Within r²SCAN, a (0 1 0)-oriented surface of Pb<sub>3</sub>SSe<sub>2</sub> [Immm] (9.1 Å thick film) is found to have a mean nearest-neighbor separation of 2.952 Å, a height difference between the highest and lowest nuclei in the film of 6.033 Å and a smallest interatomic separation of 2.868 Å.
Within SevenNet-l3i5 (machine-learned potential), InScAl<sub>2</sub>O<sub>6</sub> [R3] is found to have a single-crystal elastic constant C44 of 87.18 GPa, a highest Γ-point phonon frequency of the simulation cell of 671.1 cm^-1, a mixing energy relative to InSc<sub>3</sub>O<sub>6</sub> and InAl<sub>3</sub>O<sub>6</sub> in the R3 structure of 9.344 meV/atom, a ν<sub>VRH</sub> of 0.275, a polycrystalline longitudinal sound velocity of 7.708 km s⁻¹ and a polycrystalline transverse sound velocity of 4.294 km s⁻¹.
Within SCAN, Li<sub>2</sub>Al<sub>2</sub>Se<sub>3</sub>S [Pm] (remark: doubtful: it includes the strain energy of another functional's geometry) is found to have a mixing energy relative to LiAlS<sub>2</sub> and LiAlSe<sub>2</sub> in the R3m structure of -15.75 meV/atom.
A (0 0 1)-oriented surface of molybdenum (Mo) (11.0 Å thick film) was studied in PET-OMat-S (machine-learned potential), where its γ<sub>surf</sub> equals 3.2 J/m2. Measurements on Mo (Im-3m) find a mean surface energy of 1.96 J/m² (at melting point).
Within r²SCAN, a (11-20)-oriented surface of Co<sub>2</sub>PtNi<sub>2</sub> [R3m] (3.9 Å thick film) (remark: doubtful: it includes the strain energy of another functional's geometry) is found to have a γ<sub>surf</sub> of 2.2 J/m2.
ruthenium metal (Ru) was studied in optB88-vdW, where its cell volume per atom equals 14 Å³/atom. Measurements on Ru (P63/mmc) find a volume of 13.57 Å³/atom (diffraction).
Within optB88-vdW, the (11-20) surface of Ga2PSb [R-3m] (7.4 Å film) is found to have a computed bandgap energy of 0.0 eV.
Ga<sub>2</sub>Al<sub>4</sub>SbPAs<sub>4</sub> [C222] was studied in PBE (remark: doubtful), where its static dielectric constant κ equals 13.
A (11-20)-oriented surface of germanium monosulfide (GeS) [R3m] (16.9 Å thick film) was studied in PBEsol, where its mean nearest-neighbor separation equals 2.446 Å, its height difference between the highest and lowest nuclei in the film equals 14.95 Å and its smallest interatomic separation equals 2.354 Å.
Within PBE, the (010) surface of TiCoSi [Pnma] (7.3 Å film) is found to have an electronic density of states near the Fermi level (within about 0.2 eV) of 0.942 states/eV per atom.
A (0 0 1)-oriented surface of titanium monoselenide (TiSe) [Pnma] (12.3 Å thick film) was studied in PBEsol, where its γ<sub>surf</sub> equals 1.3 J/m2.
chromium monosilicide (CrSi) [P2<sub>1</sub>3] was studied in PBE, where its electronic density of states near the Fermi level (within about 0.4 eV) equals 0.970 states/eV per atom.
A neutral Ga vacancy (site 2 of 4) in Ga2AlN2P [P3m1] (36-atom cell) was studied in PBEsol, where its avg. 1NN radial relaxation around the defect (+ outward, − inward) equals 0.205 Å and its largest displacement of a host atom equals 0.296 Å.
Within MACE-MPA-0 (machine-learned potential), a (11-20)-oriented surface of Ga<sub>4</sub>AlP<sub>5</sub> [R3m] (7.6 Å thick film) is found to have a γ<sub>surf</sub> of 0.7 J/m2.
Within PBE, a (0001) thin film of Mg<sub>3</sub>Sn (around 10 angstroms thick, outermost magnesium swapped out for zinc) (remark: doubtful) is found to have an electronic density of states near the Fermi level (within about 0.2 eV) of 0.407 states/eV per atom.
Within PBE, a (11-20)-oriented surface of Be<sub>3</sub>HgS<sub>2</sub>Se<sub>2</sub> [R3m] (5.5 Å thick film) is found to have an ionization energy of 5.7 eV.